- SrScInSnO6 [R3]: DFT (r2SCAN) (remark: without LO-TO splitting) maximum zone-center phonon frequency (no LO-TO splitting) 664 cm⁻¹
- Nb2CrMn [Fm-3m]: hybrid DFT (HSE06) (remark: without LO-TO splitting) maximum zone-center phonon frequency (no LO-TO splitting) 279 cm⁻¹
- Mg6InAl [P4/mmm]: DFT (PBEsol) (remark: without LO-TO splitting) maximum zone-center phonon frequency (no LO-TO splitting) 256 cm⁻¹
- LaMoN3 [Pmc21]: hybrid DFT (HSE06) (remark: without LO-TO splitting) maximum zone-center phonon frequency (no LO-TO splitting) 967 cm⁻¹
- MoPd4 [I4/m], +2% biaxial strain in the (001) plane: DFT (PBEsol) (remark: without LO-TO splitting) maximum zone-center phonon frequency (no LO-TO splitting) 213 cm⁻¹
- 1T-PtS2 [P-3m1], +3% biaxial strain in the (10-10) plane: HSE06+D3 (remark: without LO-TO splitting) maximum zone-center phonon frequency (no LO-TO splitting) 347 cm⁻¹ [measured: PtS2 (P-3m1): highest zone-centre phonon = 343 cm⁻¹ (film, Raman)]
- D022 VPd3 [I4/mmm], +4.5% shear strain between [100] and [001]: DFT (PBEsol) (remark: without LO-TO splitting) maximum zone-center phonon frequency (no LO-TO splitting) 227 cm⁻¹
- NbCuSn [P63/mmc]: hybrid DFT (HSE06) (remark: without LO-TO splitting) maximum zone-center phonon frequency (no LO-TO splitting) 211 cm⁻¹
- Sb3Ga2N4As [R3m]: DFT (r2SCAN) (remark: without LO-TO splitting) maximum zone-center phonon frequency (no LO-TO splitting) 702 cm⁻¹
- MgO [P3m1]: DFT (PBEsol) (remark: without LO-TO splitting) maximum zone-center phonon frequency (no LO-TO splitting) 655 cm⁻¹ [measured: MgO (rocksalt, Fm-3m): highest zone-centre phonon = 401 cm⁻¹ (powder, IR absorption)]
- Rb2SnCl2I4 [C2/m]: DFT (PBEsol) (remark: without LO-TO splitting) maximum zone-center phonon frequency (no LO-TO splitting) 265 cm⁻¹
- Sb3GaN2As2 [Amm2]: DFT (r2SCAN) (remark: without LO-TO splitting) maximum zone-center phonon frequency (no LO-TO splitting) 487 cm⁻¹
- CdCN2 [I-4m2]: DFT-LDA (remark: without LO-TO splitting) maximum zone-center phonon frequency (no LO-TO splitting) 2100 cm⁻¹
- Cd4SnTe5 [R3m]: hybrid DFT (HSE06) (remark: without LO-TO splitting) maximum zone-center phonon frequency (no LO-TO splitting) 155 cm⁻¹
- Cu2Ga2Se3S [C2], at 2 GPa: DFT (r2SCAN) (remark: without LO-TO splitting) maximum zone-center phonon frequency (no LO-TO splitting) 341 cm⁻¹
- CaAg [Cmcm]: DFT (PBEsol) (remark: without LO-TO splitting) maximum zone-center phonon frequency (no LO-TO splitting) 181 cm⁻¹